DFT results

PBEsol predicts that ordered In0.375Al0.625Sb in Cm (+2% isotropic strain within the (010) plane) has a lattice constant a of 29.70 Å, a lattice constant b of 4.403 Å, a lattice constant c of 7.839 Å, a density of 4.727 g/cm³, a mean distance to the nearest neighbour of 2.715 Å and a shortest distance from Sb to its first shell of neighbours of 2.682 Å.
PBE predicts that In2GaSb2As in Imm2 has a volume of 32.2 Å³/atom.
PET-OMat-S (machine-learned potential) gives Co3NiSi8 in C2/m (+1.6% isotropic strain within the (100) plane) a volume of 13.1 Å³/atom.
PBE predicts that NbVGa6 in C2/m has a volume of 15.6 Å³/atom.
PBEsol predicts that HfVO4 in Cmmm (+1.6% uniaxial strain along [100]) has a longest distance from O to its first shell of neighbours of 2.088 Å and a mean transverse strain of -0.320 %.
GFN1-xTB (tight binding) gives an isolated sheet of zirconium(IV) sulfide (uniaxially strained by +1.5% along a shortest lattice vector) (remark: without LO-TO splitting) a top optical phonon of 279 cm-1.
PBE predicts that CoNiCu in P3m1 (ε_[11-20] = -2.4%, uniaxial) has a mean transverse strain of 0.715 %.
SevenNet-0 (machine-learned potential) predicts that yttrium tantalate in Cmmm has a volume of 13.7 Å³/atom. Experimentally, YTaO4 (P2/c) has a volume of 12.22 Å³/atom (diffraction).
LDA predicts that ordered MgSn0.5Ge0.5O2 in Cm (ε_[100] = -2%, uniaxial) has a mean electron mass of 2.13 m_e.
r²SCAN gives MnFe2Ni3 in P2/m a density of states within about 0.2 eV of the Fermi level of 0.639 states/eV per atom, a spin polarisation near the Fermi level of -51.41 % and a largest spin moment on one atom of 3.614 μB.
PBEsol predicts that ordered Na2AuSb0.5As0.5 in Amm2 (-0.75% isotropic strain within the (100) plane) (remark: doubtful: the gap is so narrow that the bands may be inverted) has a mean electron mass of 0.12 m_e.
PBEsol gives Hf4TaC5 in I4/mmm a density of states within about 0.2 eV of the Fermi level of 0.184 states/eV per atom.
rigid-ion Morse (force field) predicts that MgCoO2 in P3m1 (remark: not the ground state; without LO-TO splitting) has a top optical phonon of 609 cm-1.
MACE-MPA-0+D3(BJ) (machine-learned potential) gives InAlN2 in Cm (+3% uniaxial strain along [100]) an energy relative to the unstrained cell of 7.181 meV/atom and a uniaxial stress, positive in tension of 5.948 GPa.
PBEsol predicts that BaMg2P2 in P-3m1 (on the lattice of BaCd2P2) (remark: without LO-TO splitting) has a top optical phonon of 302 cm-1.
PET-MAD-S 1.6 (machine-learned potential) gives ZnPbS2 in Pmmn a volume of 21.5 Å³/atom.